With DFT (r2SCAN), we obtain for ZrTaRu2 [Fm-3m, No. 225] a mean atomic volume of 16.4 Å^3/atom.
With HSEsol, we obtain for Rb2WSe4 [Pnma, No. 62] a mean atomic volume of 33.0 Å^3/atom.
Calculations on CrMnAs2 [P-3m1, No. 164] with DFT (r2SCAN) yield a mean atomic volume of 17.4 Å^3/atom.
With DFT (PBE), we obtain for ScIrZn2 [F-43m, No. 216] a mean atomic volume of 15.9 Å^3/atom.
With DFT (PBE), we obtain for Nb7Sb [P4/mmm, No. 123] a mean atomic volume of 18.6 Å^3/atom.
With hybrid DFT (HSE06), we obtain for CuPt-ordered InGaP2 a mean atomic volume of 23.0 Å^3/atom.
Calculations on CaGdCoO4 [I4mm, No. 107] with DFT (r2SCAN) yield a mean atomic volume of 11.4 Å^3/atom.
Calculations on K3BiBr6 [P2_1/c, No. 14] with r²SCAN+rVV10 yield a mean atomic volume of 35.2 Å^3/atom.
Calculations on KV(SO4)2 [C2/m] with r²SCAN+U yield a mean atomic volume of 13.8 Å^3/atom.
Calculations on Co4Sb3As9 [R3, No. 146] with DFT (PBE) yield a mean atomic volume of 19.1 Å^3/atom.
With HSEsol, we obtain for MgTe [Pm-3n, No. 223] a mean atomic volume of 41.1 Å^3/atom. Experiment gives MgTe (P63mc) a volume of 33.00 Å³/atom (diffraction).
Calculations on Li3MnC [P3m1, No. 156] with DFT (r2SCAN) yield a mean atomic volume of 15.2 Å^3/atom.
Calculations on Li3SCl [R-3m] with DFT (r2SCAN) yield a mean atomic volume of 17.4 Å^3/atom.
With r²SCAN+D4, we obtain for TeBr4 [I-43m] a mean atomic volume of 35.2 Å^3/atom.
Calculations on NbO2F [Amm2] with r²SCAN+rVV10 yield a mean atomic volume of 15.3 Å^3/atom.
Calculations on GeTc2O6 [P4_2/mnm, No. 136] with DFT (r2SCAN) yield a mean atomic volume of 10.5 Å^3/atom.
With r²SCANh, we obtain for Li4MgNi3O8 [R-3m, No. 166] a mean atomic volume of 8.2 Å^3/atom.
With DFT (PBE), we obtain for Na2TiS3 [C2/m, No. 12] a mean atomic volume of 19.9 Å^3/atom.
Calculations on CuNi2O3 [Immm, No. 71] with r²SCAN+U yield a mean atomic volume of 9.2 Å^3/atom.
Calculations on CsLiCd3O4 [Cm] with DFT (r2SCAN) yield a mean atomic volume of 16.0 Å^3/atom.
Calculations on Ti2Pt2In [P42/mnm] with DFT (r2SCAN) yield a mean atomic volume of 17.1 Å^3/atom.
Calculations on SBrCl3 [I-43m] with r²SCAN+D4 yield a mean atomic volume of 28.6 Å^3/atom.
With DFT (r2SCAN), we obtain for Na4Hg3Ga [R-3m, No. 166] a mean atomic volume of 22.6 Å^3/atom.
With PBE+D3, we obtain for AsF3 [Pnma, No. 62] a mean atomic volume of 17.2 Å^3/atom.